Computed values

compound & symmetry & theory & remark & energy of formation [eV/atom] & measured \\
\hline
Bi$_{6}$TeSe$_{5}$ & P3m1 & r²SCAN+D3(BJ) & doubtful: it includes the strain energy of another functional's geometry & -0.33 & - \\
L12 YAl3 & Pm-3m & optB88-vdW & - & -0.47 & YAl3 (P63/mmc): formation enthalpy = -186 kJ/mol, or -0.481 eV per atom (give or take 0.019, at 298 K, by high-temperature Calvet calorimetry) \\
Ba$_{3}$Ti$_{2}$SnO$_{9}$ & Cmmm & MACE-MPA-0 (machine-learned potential) & - & -2.92 & - \\
Hf$_{2}$VTaSi$_{4}$ & Pmmm & PET-MAD-S 1.6 (machine-learned potential) & - & -0.28 & - \\
Hf$_{2}$Ni$_{2}$Sn & P4/mbm & DFT-PBE & - & -0.57 & - \\
YSc$_{2}$GaN$_{4}$ & I4/mmm & DFT-r2SCAN & - & -1.51 & - \\
brownmillerite Ca$_{2}$CoAlO$_{5}$ & - & PBE+U & - & -2.83 & - \\
Pb$_{4}$SSe$_{3}$ & Pmm2 & rev-vdW-DF2 & - & -0.59 & - \\
Li$_{4}$FeF$_{7}$ & F$\bar{4}$3m & DFT-PBEsol & - & -2.63 & - \\
GaB2N2P & P3m1 & r²SCAN+D3(BJ) & - & -0.68 & - \\
Ti2Nb2MoN5 & Cm & DFT-PBEsol & - & -1.36 & - \\
zirconium orthosilicate & P4/nbm & DFT-PBEsol & - & -3.14 & ZrSiO4 (phase not stated): formation enthalpy = -2033.4 kJ/mol (298 K) \\
Al$_{3}$B$_{3}$N$_{4}$As$_{2}$ & P3m1 & DFT (LDA) & doubtful: it includes the strain energy of another functional's geometry & -0.19 & - \\
Cs$_{3}$MnF$_{7}$ & P4/mbm & PBE+U & - & -2.92 & - \\
LuCdAlC2 & P-4m2 & optB88-vdW & doubtful: it includes the strain energy of another functional's geometry & 0.42 & - \\
Hg$_{2}$SeTe & R3m & DFT-PBE & doubtful: it includes the strain energy of another functional's geometry & -0.14 & - \\
PbGa & I-4m2 & RPBE & doubtful: it includes the strain energy of another functional's geometry & 0.18 & - \\
Ga$_{4}$NPAs$_{2}$ & R3m & PET-MAD-S 1.6 (machine-learned potential) & - & -0.28 & - \\
LiCu$_{4}$PAs$_{2}$ & P4/mmm & optB86b-vdW & doubtful: it includes the strain energy of another functional's geometry & 0.03 & - \\
Rb$_{2}$LiFeF$_{6}$ & R$\bar{3}$m & PBE+U & - & -2.98 & - \\
GeSn$_{4}$C & Cm & MS2 & doubtful: it includes the strain energy of another functional's geometry & 0.41 & - \\
Li$_{2}$Y & Fd$\bar{3}$m & DFT-PBEsol & - & 0.12 & - \\
ScInGa$_{2}$N$_{4}$ & Pm & PET-OMat-S (machine-learned potential) & - & -0.63 & - \\
Ga$_4$Ni$_4$SmTm$_2$ & Immm, orthorhombic & DFT-PBE & - & -0.56 & - \\
Nb$_{2}$CP MAX phase & - & WC & doubtful: it includes the strain energy of another functional's geometry & -0.91 & - \\
α-MoO3 & Pnma & r²SCAN+rVV10 & doubtful: it includes the strain energy of another functional's geometry & -2.11 & formation enthalpy = -770 kJ/mol (298 K) \\
InAlN$_{2}$ & Cm & optB88-vdW & doubtful: it includes the strain energy of another functional's geometry & -0.82 & - \\
Fe$_{4}$PbMn$_{3}$O$_{12}$ & Immm & PBE+U & - & -1.73 & - \\
Ir$_{2}$GeSi & P2$_{1}$/m & DFT-PBEsol & - & -0.54 & - \\
Ga$_{5}$P$_{4}$As & R3m & DFT-PBEsol & - & -0.38 & - \\
Sn$_{2}$ZrSiO$_{6}$ & Amm2 & MACE-MPA-0 (machine-learned potential) & - & -2.35 & - \\
MgCd3O4 & P3m1 & RPBE & doubtful: it includes the strain energy of another functional's geometry & -1.32 & - \\